Calculated properties

Formula; Symmetry; Case; Theory; Result; expt.
sodium pentafluorotellurate(IV); Pnma, #62; -; HSE; "calculated minimum vertical gap between the valence and conduction bands 6.88 eV; calculated band gap with SOC 6.77 eV"; -
TiMn; Pm-3m; -; r²SCAN; cell volume per atom 13.9 A^3/atom; -
D019 Ti3Ga; P63/mmc; (30-31) surface; GGA-PBEsol; surface energy 2.14 J m⁻²; -
Cu2Al2Te3Se; C2, #5; -; r²SCAN+rVV10; ΔHf -0.47 eV/atom; -
Ho2Al2Ge3; C2/m, #12; (311) surface; r²SCAN; surface energy 0.90 J m⁻²; -
Hf4SiN3; P6_3/mmc, #194; wavelength: 532, thickness: 10; GGA-PBEsol; "b* 1; chroma in the L*a*b* color space 1; solar absorptance of a flat surface 32 %; visible light transmission (VLT) at 10 nm film thickness 21 %; spectral width of the hyperbolic region 0.00 eV; polarization-dependent reflectance difference (532 nm) 10 points"; -
defect chalcopyrite cadmium indium telluride; -; -; r²SCAN; ΔHf -0.51 eV/atom; -
CaGeTe2; R-3m, #166; -; r²SCAN+rVV10; "ρ_calc 5.19 g/cm^3; decomposition energy (negative if stable) 101 meV atom⁻¹; energy of cohesion 3.72 eV/atom"; -
SiTeS; C2/m, #12; temperature: 600, bands: hse06, doping: 19; Boltzmann transport at a constant relaxation time (r²SCAN's bands fitted to HSE06's, with spin-orbit coupling); "thermoelectric power from the band structure alone for 10¹⁹ electrons/cm³ at 600 K -485 μV/K; electron conductivity effective mass at 600 K and a carrier concentration of 10¹⁹ cm⁻³ 1.04 m0; electron Fermi-surface complexity factor (carrier density 10¹⁹ cm⁻³, T = 600 K) 3.0; (S²σ)_max for electron doping (CRTA, τ = 10 fs, T = 600 K) 33.2 μW/(cm K²); maximum n-type power factor along the best axis at 600 K (τ = 10 fs) 54.9 μW/(cm K²); best-to-worst-axis S²σ ratio at 600 K, at the electron concentration that maximises the best-axis S²σ 22.9"; -
pyrophanite (manganese metatitanate); -; -; harmonic phonons (r²SCAN+U, with PBEsol+U's Born charges); "lowest q = 0 optical phonon wavenumber at the r2SCAN+U level (negative for an unstable mode) 164 1/cm; ω_max(Γ) (r2SCAN+U, no LO-TO splitting) 676 1/cm; min ωph(q) over cell-doubling q (r2SCAN+U, < 0 if imaginary) 105 1/cm; largest imaginary phonon frequency (r2SCAN+U, reported as negative, 0 if none) 0 1/cm; maximum phonon frequency ω_max calculated with r²SCAN+U 734 1/cm; r²SCAN+U mean phonon frequency ⟨ω⟩ 359 1/cm"; highest zone-centre phonon = 684 cm⁻¹ (ilmenite, ceramic, 300 K, Raman spectroscopy)
caesium tungstate; Pnma, #62; -; HSE; calculated Eg 6.54 eV; -
Ti3Se2S4; C2/m; -; r²SCAN+D4; B0 36 GPa; -